With r²SCANh, we obtain for tetraindium triselenide (#58) a calculated band gap of 1.0 eV. When In4Se3 (Pnnm) is measured, the band gap is 0.65 eV.
With r²SCAN, we obtain for CrHf4N5 (R-3m) a calculated band gap of 0.0 eV.
With HSE06, we obtain for LaGaTe2 (R-3m) a calculated band gap of 0.9 eV.
Calculations on PbSeHI (#186) with an optimally tuned hybrid with spin-orbit coupling yield a calculated band gap of 2.2 eV.
Calculations on AgHg2GaSe4 (Cm) with r²SCAN+rVV10 yield a calculated band gap of 0.0 eV.
Calculations on SnIn2Te (#122) with HSE06 (remark: without spin-orbit coupling) yield a calculated band gap of 0.2 eV.
With r²SCAN, we obtain for Ag2IrF6 (C2/m) a calculated band gap of 0.2 eV.
Calculations on ZnNaAs (#129) with rev-vdW-DF2 yield a calculated band gap of 0.4 eV.
With DD-r²SCANH, we obtain for Be3N2 (Ia-3) a calculated band gap of 5.6 eV. Measurements on Be3N2 (Ia-3) find a band gap of 3.8 eV (film, ellipsometry).
Calculations on ordered Cd0.2Zn0.8Se (#119) with HSEsol yield a calculated band gap of 2.0 eV. In experiments on Cd0.2Zn0.8Se (alloy, zincblende, F-43m), the band gap is 2.37 eV (film, 300 K, spectroscopic ellipsometry).
With HSE06, we obtain for ScCsTe2 (#166) a calculated band gap of 1.6 eV.
With HSE06, we obtain for spinel Sc2CdSe4 a calculated band gap of 1.4 eV.
Calculations on monoclinic yttrium niobate with HSE06 yield a calculated band gap of 5.1 eV. When it is measured, the band gap is 4.1 eV.
With DD-RSH-CAM with spin-orbit coupling, we obtain for BaBS3 (#58) a calculated band gap of 4.6 eV.
Calculations on CuAs (#194) with r²SCAN yield a calculated band gap of 0.0 eV.
Calculations on hexagonal zinc indium sulfide (#156) with r²SCAN+rVV10 yield a calculated band gap of 0.5 eV. In experiments on ZnIn2S4 (phase not stated), the optical gap is 2.58 eV (powder, direct Tauc plot, solvothermal in ethylene glycol at 120 C, diffuse reflectance).
With HSE06, we obtain for Li2Zr12O25 (P1) a calculated band gap of 6.0 eV.
With HSE06+D3, we obtain for AsTeSe (#12) a calculated band gap of 0.2 eV.
Calculations on WYB4 (#55) with G0W0 with spin-orbit coupling yield a calculated band gap of 0.4 eV.
Calculations on CaHf(BO3)2 (R-3) with r²SCANh yield a calculated band gap of 6.7 eV.
With G0W0 with spin-orbit coupling, we obtain for Sn2Ca3O7 (#36) a calculated band gap of 5.1 eV.
Calculations on NiCoAs2 (#164) with r²SCAN yield a calculated band gap of 0.0 eV.
Calculations on Sc2ZrO5 (Pnma) with r²SCAN yield a calculated band gap of 3.2 eV.
With HSE06, we obtain for Rb2MoO4 (C2/m) a calculated band gap of 6.0 eV.
Calculations on CuLaTeS (#14) with HSE06 yield a calculated band gap of 1.1 eV.
Calculations on Cd5In2Te8 (I-4m2) with HSE06 yield a calculated band gap of 1.4 eV.
Calculations on skutterudite Ir2Sn3Se3 with HSE06 yield a calculated band gap of 1.1 eV.
With HSE06, we obtain for Cs3BiO3 (P213) a calculated band gap of 4.3 eV.
With DD-r²SCANH, we obtain for potassium orthonitrate (#62) a calculated band gap of 7.9 eV.
With HSEsol, we obtain for BiAl(BO3)2 (C2) a calculated band gap of 5.6 eV.
With HSE06, we obtain for In4Ca3O9 (#35) a calculated band gap of 2.6 eV.
With HSE06, we obtain for ReP3 (#62) a calculated band gap of 0.6 eV.